Calculated properties

Q: What does DFT (PBEsol) give for CdZn2Te3 (No. 156)?
A: The softest optical mode frequency at q = 0 (negative if unstable) is 30.27 cm-1.

Q: What does r²SCAN+D3(BJ) give for GeAsSe (Pnna)?
A: The lattice parameter along the a axis is 5.082 Å, the b-axis length is 10.18 Å, the c is 11.89 Å, the ρ_calc is 4.891 g/cm³, the average nearest-neighbor distance is 2.392 Å and the shortest Se–X distance (X in the first shell) is 2.356 Å.
Measurements on it find a = 5.062, b = 10.117, c = 11.687 Å (diffraction, on the paper's own axes) and a density of 5.03 g/cm³ (X-ray density, X-ray diffraction).

Q: What does DFT (PBEsol) give for NbAg3 (No. 221)?
A: The mean atomic volume is 17.3 Å3/atom.

Task: estimate the WC result for SrMg2La (No. 225).
Answer: elastic stiffness c44 28.90 GPa, ν (Hill average) 0.242, polycrystalline longitudinal sound velocity 3.857 km/s, speed of sound (shear waves, polycrystal) 2.249 km/s and Θ_D (elastic) 232.9 K